Simulation summary

Within PBEsol, alpha-magnesium pyrovanadate (P2_1/c) (-3% uniaxial deformation along [010], cell otherwise fixed) is found to have a min. optical phonon freq. at Γ (imag. as negative) of 106.6 cm⁻¹. Within r²SCAN+D3(BJ), C7H10O5 (P2_1) (at 6 GPa) is found to have a conduction-band effective mass of 4.33 mₑ. Within HSE06@PBE, ordered In0.5Ga0.5N (P3m1) is found to have a calculated direct band gap of 1.232 eV. As measured, In0.5Ga0.5N (alloy, wurtzite, P63mc) has a band gap of 1.75 eV (film, 295 K, optical absorption). strontium superoxide (P2/m) was studied in r²SCAN, where its length of lattice vector a equals 3.456 angstrom, its b lattice parameter equals 3.505 angstrom, its volumetric mass density equals 3.393 g/cm^3, its mean distance to the closest neighbouring atom equals 1.606 angstrom and its conventional-cell β equals 95.19 deg. Within r²SCAN+D3(BJ), C10H8P3O6V (C2) (remark: doubtful) is found to have a conduction-band effective mass of 3.77 mₑ. Within r²SCAN+D3(BJ), C12H12N2Te2 (P-1) (+2.4% uniaxial deformation along [001], cell otherwise fixed) is found to have a conduction-band effective mass of 1.22 mₑ. CoGeU (P6_3/mmc) was studied in r²SCAN, where its density of electronic states g(E) within roughly 0.2 eV on either side of the Fermi level equals 0.760 states/eV per atom, its near-EF spin polarization equals 47.37 % and its highest spin magnetic moment among all atomic sites equals 1.533 Bohr magnetons. Within LDA, Ca2AuO2I (R-3m) (-0.75% biaxial strain in the (10-10) plane) is found to have a calculated Eg of 1.72 eV.